At the DFT (PBEsol) level, monoclinic GaAlO3 in Cm, monoclinic (-1% biaxial strain in the (001) plane) shows a V/N of 10 A^3/atom.

At the MACE-MPA-0+D3(BJ) (machine-learned potential) level, rutile SnO2 (+2% biaxial strain in the (001) plane) shows a V/N of 13 A^3/atom. Experimentally, unstrained SnO2 (P42/mnm) has a volume of 11.92 Å³/atom (diffraction).

At the optB88-vdW level, orthorhombic HfTiN in Cmmm, orthorhombic (-1.5% uniaxial strain along [100]) shows a V/N of 14 A^3/atom.

According to LAK, TiMoIr3Co3 in P-4m2 has a V/N of 13 A^3/atom.

According to MACE-MPA-0 (machine-learned potential), HfAu2 in I4/mmm (at 8 GPa) has a V/N of 18 A^3/atom.

At the MACE-MPA-0 (machine-learned potential) level, orthorhombic TiMo2 in Fmmm, orthorhombic shows a V/N of 16 A^3/atom.

At the PET-OMat-S (machine-learned potential) level, monoclinic Fe5CoNi4 in P2/m, monoclinic (+1% biaxial strain in the (001) plane) shows a V/N of 11 A^3/atom.

At the PET-OMat-S (machine-learned potential) level, trigonal Ga3AlAs4 in P3m1, trigonal shows a V/N of 24 A^3/atom.